DFT results

With PBEsol+U, we obtain for trigonal Ta2MoO6 (P-31m, #162) a density of electronic states g(E) within roughly 0.2 eV on either side of the Fermi level of 0.386 states/eV per atom, a spin polarisation near the Fermi level of 18.66 % and a largest atomic spin magnetic moment of 2.197 μ_B.
With r²SCAN, we obtain for cubic DyNi2Pb (Fm-3m, #225) a volume per atom of 17.3 A^3/atom.
With TASK, we obtain for orthorhombic ordered Ti2IrSi1.5Ge0.5 (Amm2, #38) a density of electronic states g(E) within roughly 0.4 eV on either side of the Fermi level of 0.434 states/eV per atom.
With r²SCAN, we obtain for monoclinic ordered Ge6.5Si0.5C (Cm, #8) (-3% axial strain along [001] at fixed cross-section) a nearest-neighbor distance averaged over all atoms of 2.217 Å, a shortest bond length from Si to its first coordination sphere of 2.308 Å and a longest Si–neighbour distance in the first coordination sphere of 2.400 Å.
With HSE, we obtain for Tl2GeClBr5 (I4mm) a volume per atom of 31.3 A^3/atom.
With revPBE0, we obtain for rhombohedral InGaAl5P7 (R3m, #160) a computed band gap of 2.56 eV.
With GGA-PBEsol, we obtain for BaSF6 (C2) a threshold energy for strong absorption (10 per micrometer) of 4.384 eV, a spectral reflectance at 589 nm of 6.739 %, a refractive index at 589 nm of 1.701, an extinction coefficient at 589 nm of 0.000, a refractive index at 193 nm of 1.536 and an extinction coefficient at 193 nm of 0.683.
Calculations on rhombohedral AuVO3 (R-3, #148) with r²SCAN yield a formation enthalpy of -1.57 eV atom⁻¹.
With r²SCAN, we obtain for monoclinic W3Cu2Al4 (C2/m, #12) (with the lattice vectors of Ti3Cu2Al4) a density of electronic states g(E) within roughly 0.2 eV on either side of the Fermi level of 0.713 states/eV per atom.
With r²SCAN, we obtain for monoclinic carbon dioxide (Cc, #9) a unit-cell parameter a of 4.054 Å, a lattice constant b of 6.950 Å, a lattice parameter c of 6.724 Å, a calculated density of 3.087 g/cc, a nearest-neighbor distance averaged over all atoms of 1.386 Å and a β angle of the conventional unit cell of 91.52 deg. When CO2 (solid, Pa-3) is measured, the density is 1.56 g/cm³ (solid).
With HSE, we obtain for monoclinic bismuth sulphide (P21/m, #11) a threshold energy for strong absorption (10 per micrometer) of 2.458 eV, a spectral reflectance at 589 nm of 34.80 %, a refractive index at 589 nm of 3.876, an extinction coefficient at 589 nm of 0.064, a refractive index at 193 nm of 0.973 and an extinction coefficient at 193 nm of 1.733.
Calculations on BaTiO3 (Amm2) with WC yield a volume per atom of 12.8 A^3/atom. In the lab, it shows a volume of 12.87 Å³/atom (diffraction).
With GGA-PBEsol, we obtain for PdAuAl2 (C2/m) a formation enthalpy of -0.61 eV atom⁻¹.
With PET-OMat-S (machine-learned potential), we obtain for MgCdZn2O4 (Cmmm) (remark: without LO-TO splitting) an ω_max(Γ) of 521 cm⁻¹.
Calculations on trigonal Co3Zn2Ga (P-3m1, #164) with PET-OMat-S (machine-learned potential) yield a volume per atom of 11.9 A^3/atom.
With MACE-MPA-0 (machine-learned potential), we obtain for orthorhombic FeCu2 (Fmmm, #69) (under biaxial strain of +0.75% in the (001) plane) (remark: not the ground state) an energy relative to the unstrained structure of 0.658 meV/atom and an average in-plane stress (tensile positive) of 1.163 GPa.